DFT results

* Ta3TiSi8 (C222): DFT (r2SCAN) longest Si–neighbour distance in the first coordination sphere 3.231 angstrom
* BaTiAg2Sb4 (P4mm): PET-OMAD-S (machine-learned potential) lowest optical phonon frequency at Γ (imaginary shown as negative) 33.32 cm⁻¹
* tetragonal BaPbO3 (I4/mcm): DFT (LDA) (remark: doubtful: it includes the strain energy of another functional's geometry) total energy with respect to the Imma structure 2.08 meV per atom
* InAl2Sb3 (P3m1): hybrid DFT (HSE06) computed electronic band gap 1.47 eV
* chalcopyrite NaPN2 (I-42d), -0.8% isotropic strain within the (001) plane: DFT-PBEsol lowest optical phonon frequency at Γ (imaginary shown as negative) 150.1 cm⁻¹, direction-averaged optical dielectric constant 4.035, directionally averaged long-wavelength refractive index 2.009, optical anisotropy Δn (ne − no) -0.003
* ordered Sn0.3Si0.7 (R3m), +1% uniaxial deformation along [11-20]: DFT-PBEsol density of states N(E) averaged over approximately EF ± 0.2 eV 0.066 states/eV per atom, ΔE vs. the undeformed cell 0.676 meV per atom, uniaxial normal stress (compression negative) 0.947 GPa
* ordered GeS0.5Se0.5, two-dimensional crystal: PBE0@PBE computed electronic band gap 1.99 eV
* rock-salt BaS, -2% uniaxial deformation along [001]: PET-MAD-S 1.6 (machine-learned potential) cell volume per atom 32.6 Å³/atom [measured: unstrained BaS (Fm-3m): volume = 32.58 Å³/atom (diffraction)]
* ZrTiV4Si12 (P2), under +2.25% shear between [100] and [010]: DFT-PBEsol density of states N(E) averaged over approximately EF ± 0.4 eV 0.365 states/eV per atom, ΔE vs. the undeformed cell 2.479 meV per atom, τ 2.677 GPa
* MgCuPCl (Pmm2): DFT (LDA) cell volume per atom 20.6 Å³/atom
* PbSrHfNbO6 (F-43m): DFT-PBEsol cell volume per atom 13.5 Å³/atom
* IrCoNiAl (F-43m): DFT-PBE cell volume per atom 12.5 Å³/atom
* Mg2CdZnS4 (I-42m), -1.2% isotropic strain within the (001) plane: HSE06@PBE computed lowest direct bandgap 3.293 eV
* Pb2CdSeTe2 (I4mm), +3% isotropic strain within the (001) plane: DFT-PBE ΔE vs. the undeformed cell 15.03 meV per atom, mean in-plane stress (negative in compression) 2.401 GPa
* SbBPAs (R3m), lattice fixed to that of TlBPAs: DFT-PBEsol DOS at the Fermi level 0.441 states/eV per atom, ⟨vF⟩ 5.555 10⁵ m/s
* anatase (TiO2), +2% strain along the [001] axis, no transverse cell relaxation: rigid-ion Morse (force field) lowest optical phonon frequency at Γ (imaginary shown as negative) 236.9 cm⁻¹